Calculated properties

compound; symmetry; system; functional; remark; highest Γ-point phonon frequency [cm⁻¹]; experimental value
monoclinic TaTiW₂; P2/m, no. 10; -; SevenNet-0 (machine-learned potential); without LO-TO splitting; 234; -
Ga3Li; Pm-3m; -2.4% biaxial strain in the (111) plane; DFT (PBE); without LO-TO splitting; 325; -
tetragonal TiRuO₄; P4̄2₁m, no. 113; +0.5% uniaxial strain along [001]; SevenNet-0 (machine-learned potential); without LO-TO splitting; 705; -
orthorhombic AlSb; Cmcm, no. 63; +1.5% uniaxial strain along [010]; PET-OMat-S (machine-learned potential); without LO-TO splitting; 236; unstrained AlSb (F-43m): highest zone-centre phonon = 319 cm⁻¹ (infrared reststrahlen reflectivity)